Task: estimate the HSE result for CrAu4 in I4/m (spins parallel).
Answer: density of states within about 0.4 eV of the Fermi level 0.283 states/eV per atom, spin polarisation near the Fermi level 13.07 % and largest spin moment on one atom 3.913 μB
Measurements on CrAu4 (Au4X structure, I4/m) find an ordered moment of 3.2 μB (for Cr, literature magnetic measurement).

Q: What does r²SCAN give for Ni₄SiGe in Pmn2₁?
A: The density of states within about 0.4 eV of the Fermi level is 0.403 states/eV per atom.

Q: What does optB88-vdW give for Ni₄Pd₄Si₃Ge in I4mm?
A: The density of states within about 0.4 eV of the Fermi level is 0.194 states/eV per atom.

Q: What does GGA-PBEsol give for Al₂CuNiRu₂ in P4mm (-0.5% [100] uniaxial strain)?
A: The density of states within about 0.4 eV of the Fermi level is 0.851 states/eV per atom, the energy relative to the unstrained cell is 0.130 meV/atom and the uniaxial stress, positive in tension is -0.716 GPa.

Q: What does r²SCAN give for In₃Mg in Pm3̄m?
A: The density of states within about 0.4 eV of the Fermi level is 0.370 states/eV per atom, the shear modulus (Hill average) is 6.86 GPa, the Young's modulus (Hill average) is 19.60 GPa, the elastic constant C11 is 62.37 GPa, the elastic constant C12 is 36.46 GPa and the elastic constant C44 is 4.36 GPa.

Q: What does BEEF-vdW give for Mn3P in I-4 (+1.6% uniaxial strain along [001]) (remark: doubtful: the run may have ended in a false, metastable or unconverged electronic or spin state)?
A: The density of states within about 0.4 eV of the Fermi level is 1.250 states/eV per atom, the spin polarisation near the Fermi level is 1.24 % and the largest spin moment on one atom is 0.563 μB.

Q: What does GGA-PBEsol give for Ni₁₀Mg₂As₃P in C2 ((010) plane strained biaxially by +1.5%)?
A: The density of states within about 0.4 eV of the Fermi level is 0.616 states/eV per atom, the energy relative to the unstrained cell is 3.494 meV/atom and the mean in-plane stress, positive in tension is 3.049 GPa.

Task: estimate the TASK result for Y2Ag2MgGa2 in P-1 (C2/m order).
Answer: density of states within about 0.4 eV of the Fermi level 0.454 states/eV per atom

Q: What does GGA-PBEsol give for Ni₄TiZrHfAs₃P in Pm ((001) plane strained biaxially by -1%) (remark: doubtful: the average over energy may be far from the value at the Fermi level itself, and can even change the other way)?
A: The density of states within about 0.4 eV of the Fermi level is 0.406 states/eV per atom.

Task: estimate the OFR2 result for VLuO₃ perovskite (external pressure of 15 GPa).
Answer: density of states within about 0.4 eV of the Fermi level 0.399 states/eV per atom, spin polarisation near the Fermi level 99.87 % and largest spin moment on one atom 1.786 μB
As measured, VLuO3 (distorted perovskite, Pnma) at ambient pressure has an ordered moment of 1.18 μB (for V, 4.2 K, neutron diffraction).

Q: What does r²SCAN give for PtTi₂SiGe in I4/m?
A: The density of states within about 0.4 eV of the Fermi level is 0.607 states/eV per atom.

Task: estimate the OFR2 result for NiAu₂Cr in I4̄m2 (-3.6% [110] uniaxial strain).
Answer: density of states within about 0.4 eV of the Fermi level 0.840 states/eV per atom and largest spin moment on one atom 3.364 μB

Q: What does GGA-PBEsol give for In₈AuAg₃ in I4₁22 (remark: doubtful)?
A: The density of states within about 0.4 eV of the Fermi level is 0.355 states/eV per atom.

Task: estimate the GGA-PBEsol result for Co₂SrGeP in Fmm2 (Fmm2 site ordering).
Answer: density of states within about 0.4 eV of the Fermi level 0.755 states/eV per atom and energy relative to the I4mm order 8.435 meV/atom

Task: estimate the r²SCAN result for HgInPd₁₀Se₂ in I4/mmm ((001) plane strained biaxially by +2%).
Answer: density of states within about 0.4 eV of the Fermi level 0.355 states/eV per atom

Q: What does GGA-PBEsol give for AgFe2SbTe4 in Ama2 (remark: not the ground state)?
A: The density of states within about 0.4 eV of the Fermi level is 0.950 states/eV per atom, the spin polarisation near the Fermi level is -48.60 %, the largest spin moment on one atom is 2.554 μB and the energy relative to the I-42m order is -4.176 meV/atom.

Q: What does DFT-LDA give for V2CrIr9 in P4/mmm?
A: The density of states within about 0.4 eV of the Fermi level is 0.774 states/eV per atom, the spin polarisation near the Fermi level is 20.91 % and the largest spin moment on one atom is 1.309 μB.

Q: What does DFT-LDA give for ZrP₁₂ in Fm3̄m?
A: The density of states within about 0.4 eV of the Fermi level is 0.852 states/eV per atom.

Q: What does r2SCAN+rVV10 give for ZrTaMo2S8 in Pmm2 (+1% biaxial strain in the (010) plane)?
A: The density of states within about 0.4 eV of the Fermi level is 0.483 states/eV per atom, the energy relative to the unstrained cell is 2.745 meV/atom and the mean in-plane stress, positive in tension is 2.324 GPa.

Task: estimate the r2SCAN+D3(BJ) result for PtMo₃S₇Te in Pm.
Answer: density of states within about 0.4 eV of the Fermi level 0.137 states/eV per atom

Q: What does DFT-LDA give for WTi in Cmmm?
A: The density of states within about 0.4 eV of the Fermi level is 1.280 states/eV per atom.

Task: estimate the BEEF-vdW result for Al₇Cu₂Co₅ in P4/mmm.
Answer: density of states within about 0.4 eV of the Fermi level 0.419 states/eV per atom

Q: What does r²SCAN give for TiSe in Pnma?
A: The density of states within about 0.4 eV of the Fermi level is 0.573 states/eV per atom.

Q: What does HISS give for Ni5B2 in Cmmm (no spin)?
A: The density of states within about 0.4 eV of the Fermi level is 0.453 states/eV per atom and the energy relative to the ferromagnetic start is 288.0 meV per Ni atom.

Q: What does r2SCAN+rVV10 give for Pt₉FeV₂ in P4/mmm?
A: The density of states within about 0.4 eV of the Fermi level is 0.867 states/eV per atom, the spin polarisation near the Fermi level is 27.02 % and the largest spin moment on one atom is 3.628 μB.

Task: estimate the HSE result for CrAl4 in I4/m (spins alternating (001) planes).
Answer: density of states within about 0.4 eV of the Fermi level 0.330 states/eV per atom and largest spin moment on one atom 3.132 μB

Q: What does GGA-PBEsol give for Ta₃ZrMg₅ in C2?
A: The density of states within about 0.4 eV of the Fermi level is 0.602 states/eV per atom.

Task: estimate the OFR2 result for Ir₄Fe₃Si in I4/mmm.
Answer: density of states within about 0.4 eV of the Fermi level 0.543 states/eV per atom and largest spin moment on one atom 3.056 μB

Task: estimate the r2SCAN+rVV10 result for Ni₂Sc₇Te₂ in Imm2 (+1.5% [100] uniaxial strain).
Answer: density of states within about 0.4 eV of the Fermi level 0.846 states/eV per atom, energy relative to the unstrained cell 1.512 meV/atom and uniaxial stress, positive in tension 1.433 GPa

Task: estimate the r²SCAN result for Co₃Ru₇Nb₂ in Pm.
Answer: density of states within about 0.4 eV of the Fermi level 0.953 states/eV per atom, spin polarisation near the Fermi level -10.71 % and largest spin moment on one atom 1.696 μB

Q: What does r²SCAN give for Fe₂VC in Pna2₁ (-2.25% [100] uniaxial strain) (remark: doubtful)?
A: The density of states within about 0.4 eV of the Fermi level is 0.626 states/eV per atom, the spin polarisation near the Fermi level is -33.43 %, the largest spin moment on one atom is 2.306 μB, the energy relative to the unstrained cell is 3.983 meV/atom and the uniaxial stress, positive in tension is -5.339 GPa.

Task: estimate the HISS+SOC result for Sc₄SiSe₂S in Cmmm.
Answer: density of states within about 0.4 eV of the Fermi level 0.307 states/eV per atom